First-principles data

KLaS₂ (space group R-3m) by PET-OMat-S (machine-learned potential) (remark: without LO-TO splitting) -> top zone-centre optical mode 233 cm⁻¹
ZrPtPdAu (space group Pmmm) by MACE-MPA-0 (machine-learned potential) (remark: without LO-TO splitting) -> top zone-centre optical mode 178 cm⁻¹
LiAgAl₂Se₄ (space group I-42m), [110], [001] shear strain component = +3.6% by GGA-PBEsol (remark: without LO-TO splitting) -> top zone-centre optical mode 406 cm⁻¹
Sr₂Cr₃As₂O₂ (space group I-4m2), at 12 GPa by r²SCAN (remark: without LO-TO splitting) -> top zone-centre optical mode 532 cm⁻¹
CO₂ (space group P4₂/mnm) by PET-MAD-S 1.6+D3(BJ) (machine-learned potential) (remark: without LO-TO splitting) -> top zone-centre optical mode 2273 cm⁻¹ [observed: CO2 (alpha-CO2 (cubic), Pa-3): highest zone-centre phonon 2344 cm⁻¹ (film, 65 K, infrared transmission spectroscopy)]
Pd₁₀MgZn (space group C2/m) by r²SCAN (remark: without LO-TO splitting) -> top zone-centre optical mode 259 cm⁻¹
Gd₃Te₂Se (space group P-3m1) by r²SCAN (remark: not the ground state; without LO-TO splitting) -> top zone-centre optical mode 180 cm⁻¹
Hf₃ZrN₄ (space group Pmmm) by MACE-MPA-0 (machine-learned potential) (remark: without LO-TO splitting) -> top zone-centre optical mode 479 cm⁻¹
CaZn₃Se₄ (space group Pm) by r²SCAN (remark: without LO-TO splitting) -> top zone-centre optical mode 261 cm⁻¹
MgY₃C (space group Pm-3m) by vdW-DF-cx (remark: without LO-TO splitting) -> top zone-centre optical mode 262 cm⁻¹
Pd₂AuSbSn (space group P3m1) by MACE-MPA-0 (machine-learned potential) (remark: without LO-TO splitting) -> top zone-centre optical mode 176 cm⁻¹
MgCdZn₂Se₄ (space group P3m1) by GGA-PBEsol (remark: without LO-TO splitting) -> top zone-centre optical mode 305 cm⁻¹